Calculated properties

## Ba1 In1 Pd1(001) surface in C2/m, 11.4 Å thick
HISS results
remark: doubtful: it includes the strain energy of another functional's geometry
surface energy: 0.41 J m-2

## Au1 Bi1 Sr1 in P6_3/mmc, As_{Bi}, 1/8 substitution
r2SCAN results
unit-cell parameter a: 4.809 angstrom
unit-cell edge length c: 8.809 angstrom
avg. dopant–NN distance (3 neighbors): 2.583 angstrom
relative change in volume per atom: -2.100 %

## ReSTe in I-4m2, Hf substituting for Re, 1 in 8
r2SCAN results
calculated HOMO-LUMO energy gap ΔEHL: 0.000 eV

## Y2ZrN3 in I4/mmm, neutral O interstitial, 30-atom cell, from the pure elements
optB88-vdW results
remark: doubtful: it includes the strain energy of another functional's geometry
defect formation energy: -1.58 eV

## Au1 Ca1 Sr2(001) surface in Pnma, 10.7 Å thick
HSE06 results
remark: doubtful: it includes the strain energy of another functional's geometry
surface energy: 0.55 J m-2

## h-WO3 in P6_3/mcm, N_{O} (next to 1 W), 1/18 substitution
optB86b-vdW results
calculated HOMO-LUMO energy gap ΔEHL: 0.000 eV

## TaV5C4 in C2/m
MACE-MPA-0 (machine-learned potential) results
arithmetic mean of the Voigt and Reuss shear moduli: 107.9 GPa
VRH Young's modulus: 282.6 GPa
Voigt-Reuss-Hill Poisson ratio ν_VRH: 0.309
polycrystalline longitudinal elastic wave velocity vl: 7.260 km/s
transverse wave speed cT in a polycrystalline solid: 3.816 km/s
ΘD (elastic): 574.1 K

## Al4 As1 In1 Sb4(11-20) surface in R3m, 4.3 Å thick
HSE06 results
mean nearest-neighbour (NN) spacing: 2.571 angstrom
film thickness measured between the outermost atomic centers: 3.129 angstrom
closest atom–atom distance: 2.397 angstrom

## Al1 Fe1 Ru1 Ti1(110) surface in F-43m, 8.4 Å thick
PBEsol results
mean nearest-neighbour (NN) spacing: 2.492 angstrom
film thickness measured between the outermost atomic centers: 6.457 angstrom
closest atom–atom distance: 2.450 angstrom

## Ge5 Ni4 Pt4 Si3 in Cm, Fe_{Ni} (next to 3 Ge and 3 Si), 1/8 substitution
AM05 results
remark: doubtful: it includes the strain energy of another functional's geometry
substitution energy: 0.00 eV

## Bi2 O9 Si3 in P6_3/m, vanadium incorporated on the Bi sublattice, 1/4 substitution
PBEsol results
calculated HOMO-LUMO energy gap ΔEHL: 0.000 eV

## γ-TeO2 in P2_12_12_1, As_{O} (next to 1 Te), 1/16 substitution
r2SCAN results
net spin magnetic moment per cell: 1 μB
maximum atom-resolved spin moment: 0.499 μB

## CaTi2O4-type MgAl2O4, As_{O} (next to 4 Al), 1/40 substitution
vdW-DF-cx results
remark: doubtful: it includes the strain energy of another functional's geometry
substitution energy: 10.93 eV

## Mn3Fe4Co2Ni in Pmmm
PBEsol results
remark: doubtful
incompressibility: 188 GPa

## Al1 Cs2 F5 in P4/mmm
SevenNet-l3i5 (machine-learned potential) results
stiffness matrix element C44: 12.99 GPa
Voigt-Reuss-Hill Poisson ratio ν_VRH: 0.257
polycrystalline longitudinal elastic wave velocity vl: 3.352 km/s
transverse wave speed cT in a polycrystalline solid: 1.917 km/s
ΘD (elastic): 227.1 K

## Bi1 La1 Pt1(11-20) surface in P6_3mc, 9.4 Å thick
HSE06 results
electron affinity: 3.45 eV

## Br6 Ge1 Rb1 Sb1 in P312
HSE06 results
calculated widest band gap in the vicinity of the Fermi level: 3.389 eV
calculated HOMO-LUMO energy gap ΔEHL: 3.389 eV

## Au2 Ga1 Y3 in P4/mmm, Sc_{Y} (next to 4 Au and 4 Ga), 1/12 substitution
r2SCAN+D3(BJ) results
D(E) averaged from about 0.4 eV below to about 0.4 eV above EF: 0.552 states/eV per atom

## Ag2 Sc1 Y3(101) surface in P4/mmm, 10.2 Å thick
r2SCAN results
electron work function: 3.43 eV

## Pt4Ag in C2/m, (001) surface, 12.0 Å film
EAM (force field) results
surface energy: 2.85 J m-2

## Ba2 S4 V1 in P2_1/m
PBEsol results
D(E) averaged from about 0.4 eV below to about 0.4 eV above EF: 0.419 states/eV per atom
DOS spin polarization near EF: 87.50 %
maximum atom-resolved spin moment: 0.884 μB

## Ge1 Hf6 Sn2(10-10) surface in P-62m, 19.6 Å thick
r2SCAN results
electron work function: 4.02 eV

## Ba1 N2 Zr1 in I-42d
GW (G0W0 from r2SCAN) results
calculated widest band gap in the vicinity of the Fermi level: 2.797 eV
calculated HOMO-LUMO energy gap ΔEHL: 2.797 eV
experiment: Ba1 N2 Zr1 (P4/nmm): band gap = 1.97 eV (polycrystal, optical absorption edge)

## Hg3 Se2 Te4 Zn3 in Pmm2, Cu_{Hg} (site 2 of 3), 1/6 substitution
r2SCAN+D3(BJ)-ATM results
calculated widest band gap in the vicinity of the Fermi level: 0.376 eV
calculated HOMO-LUMO energy gap ΔEHL: 0.000 eV